{"formula": "InSc2Y3N6", "sg": "#65", "xc": "DFT (PBEsol)", "formation energy [eV atom⁻¹]": -1.54}
{"formula": "IrPbNaH6", "sg": "#156", "xc": "DFT-LDA", "min. optical phonon freq. at Γ (imag. as negative) [1/cm]": 63.47, "mean high-frequency relative permittivity": 7.164, "n_avg (long-wavelength limit, mean over directions)": 2.676, "n_e − n_o": -0.221}
{"formula": "Zn3S2Te", "sg": "#119", "case": "+3.6% isotropic strain within the (001) plane", "xc": "r²SCANh", "calculated electronic band gap [eV]": 2.28}
{"formula": "CdSiF6", "sg": "#225", "xc": "r²SCAN+D4", "average volume per atom [Å³/atom]": 14.8}
{"formula": "ZnCdMgO3", "sg": "#156", "case": "uniaxially strained by -1.5% along [1-100]", "xc": "DD-r²SCANH", "calculated electronic band gap [eV]": 2.28}
{"formula": "Au4MnTi", "sg": "#12", "xc": "DFT (r2SCAN)", "near-Fermi-level density of states (DOS, window half-width ≈ 0.2 eV) [states/eV per atom]": 0.394, "spin polarization around the Fermi energy [%]": 23.92, "maximum site-projected spin moment [Bohr magnetons]": 4.341}
{"formula": "disodium peroxide", "sg": "#189", "experiment": "volume = 12.48 Å³/atom (diffraction)", "xc": "rSCAN", "average volume per atom [Å³/atom]": 12.0}
{"formula": "Ti2ZrHf3N6", "sg": "#187", "xc": "DFT (PBEsol)", "ρ(300 K) [μΩ cm]": 17.6}
{"formula": "Ni2CuSn", "sg": "I4/mmm", "case": "-1% biaxial strain in the (001) plane", "xc": "hybrid DFT (HSE06)", "remark": "doubtful: it relaxed to a cell whose proportions differ from the given one's by over 8%", "min. optical phonon freq. at Γ (imag. as negative) [1/cm]": 155.0}
{"formula": "PtNb4", "sg": "#87", "xc": "PET-OMat-S (machine-learned potential)", "G_H [GPa]": 58.19, "isotropic Young's modulus in the Voigt–Reuss–Hill (VRH) scheme [GPa]": 158.1, "elastic stiffness c11 [GPa]": 269.2, "elastic stiffness c12 [GPa]": 137.9, "elastic stiffness c13 [GPa]": 151.3, "elastic stiffness c33 [GPa]": 254.8}
{"formula": "BiGa2Co4Nb4Sb", "sg": "#82", "xc": "DFT (r2SCAN)", "harmonic mean of the directional hole effective masses [m₀]": 0.647, "max. Γ phonon freq. (computed cell) [1/cm]": 292.0, "mixing enthalpy with respect to I-42d Nb2Co2GaSb and I-42d Nb2Co2GaBi [meV atom⁻¹]": 1.817}
{"formula": "ZnCo4", "sg": "#87", "case": "16 GPa", "xc": "DFT (PBEsol)", "near-Fermi-level density of states (DOS, window half-width ≈ 0.2 eV) [states/eV per atom]": 1.118, "spin polarization around the Fermi energy [%]": -63.08, "maximum site-projected spin moment [Bohr magnetons]": 1.444}
{"formula": "Ba2MnTeO6", "sg": "Fm-3m", "case": "-0.75% biaxial strain in the (001) plane", "experiment": "unstrained Ba2MnTeO6 (Fm-3m): volume = 13.82 Å³/atom (2 K, diffraction)", "xc": "MACE-MPA-0 (machine-learned potential)", "remark": "not the ground state", "average volume per atom [Å³/atom]": 14.4}
{"formula": "Cd5Se3Te2", "sg": "#44", "xc": "Stillinger-Weber (force field)", "remark": "without LO-TO splitting", "maximum zone-center phonon frequency (no LO-TO splitting) [1/cm]": 247}
{"formula": "NiW3Ta2", "sg": "#166", "xc": "DFT (r2SCAN)", "near-Fermi-level density of states (DOS, window half-width ≈ 0.2 eV) [states/eV per atom]": 1.220, "directionally averaged bare plasma frequency [eV]": 3.805, "in-plane Drude plasma frequency [eV]": 4.036, "ħω_p,c [eV]": 3.295, "direction-averaged ρλ [10⁻¹⁶ Ω m²]": 9.384, "ρλ perpendicular to the c-axis [10⁻¹⁶ Ω m²]": 8.700}
{"formula": "Al3N2As", "sg": "#186", "case": "lattice parameters set to Ga3N2As values", "xc": "sX-LDA", "calculated electronic band gap [eV]": 0.00}